First-principles data

ReMo3S4Se4 in P3m1, #156; optB88-vdW; N(E) within ~0.4 eV of E$_F$: 0.345 states/eV per atom
Sc$_3$AlO$_6$ in Cmc2$_1$, #36, Cl$_{O}$ defect (site 2 of 4), 1 in 24; SOGGA11; net magnetic moment of the simulation cell (spin only): 1 μ_B; highest spin moment of any atom: 0.155 μ_B
InGaWO$_6$(100) in P$\bar{4}$2$_1$m, #113, 9.4 Å film; r²SCAN; E$_{surf}$: 1.06 J/m²
Pd4As in P-421c; GGA-PBEsol; elastic stiffness constant C$_{33}$: 210.6 GPa; elastic stiffness constant C$_{44}$: 35.25 GPa; Hill-averaged Poisson ratio: 0.396; v$_L$ (polycrystal): 4.593 km/s; S-wave velocity of the polycrystalline material: 1.903 km/s; θ$_D$ from the mean sound velocity: 259.4 K
Ti$_2$InN in P6$_3$/mmc, #194, Sc$_{In}$ defect, 1 in 8; r²SCAN; N(E) within ~0.4 eV of E$_F$: 0.552 states/eV per atom
LuTeH(11$\bar{2}$0) in P$\bar{6}$m2, #187, 7.7 Å film; SevenNet-l3i5 (machine-learned potential); E$_{surf}$: 0.61 J/m²
GaAl4N5 in I-4, (100) surface, 13.9 Å film; LAK; electron affinity χ: 4.62 eV
Pb$_3$S$_2$Se in P2$_1$/m, #11; GGA-PBEsol; B$_0$: 58 GPa
MnPt2Al, (110) film, about 12 Å thick, with Zn for the outermost Al; HSE; net spin moment: 1.18 μ_B/atom
NbNi8 in I4/mmm, (100) surface, 11.2 Å film; r²SCAN; net spin moment: 0.37 μ_B/atom
Ta$_3$MnGa$_2$C$_2$ in P3m1, #156, Nb$_{Ta}$ defect (site 2 of 3), 1 in 12; PBEsol+DMFT; maximum long-time d-shell magnetic moment in the paramagnetic phase: 2.134 μ_B; highest instantaneous on-site magnetic moment of the d electrons: 2.754 μ_B
SrB6 in Pm-3m; r²SCAN (remark: doubtful: the gap is so narrow that the bands may be crossed or inverted); computed minimum vertical band gap: 0.023 eV [expt.: band gap 1.15 eV (cubic hexaboride, single crystal, ARPES)]
Y$_3$GeTe$_2$(100) in Immm, #71, 6.3 Å film; DFT-LDA; work function φ: 3.61 eV
ZrRuSb(110) in F$\bar{4}$3m, #216, 19.9 Å film; DFT-LDA (remark: doubtful: it includes the strain energy of another functional's geometry); E$_{surf}$: 1.70 J/m²
Mg$_8$Sb$_3$AsN$_2$ in Amm2, #38; HSE (remark: doubtful: it includes the strain energy of another functional's geometry); mixing energy relative to Mg$_4$Sb$_2$N and Mg$_4$As$_2$N in the I4/mmm structure: 11.29 meV per atom
Ir$_3$Ni$_5$Si$_8$ in Cm, #8, V$_{Ni}^{×}$ defect (next to 2 Ir, 2 Ni and 6 Si), 32-atom cell; TM; N(E) within ~0.4 eV of E$_F$: 0.257 states/eV per atom